Simulation summary

lead dichloride in Fm-3m | PBEsol | V/N 27.5 A^3/atom; vs measured: PbCl2 (Pnma): volume 25.91 Å³/atom (diffraction)
Ti2HfCN2 in P-3m1 | LDA | bulk modulus B0 284 GPa
Ti3ZrO8 in P-42m | PBE | formation energy -3.02 eV/atom
HfZr2CN2 in P3m1 | r2SCAN | average DOS within approximately ±0.4 eV of the Fermi level 0.288 states/eV per atom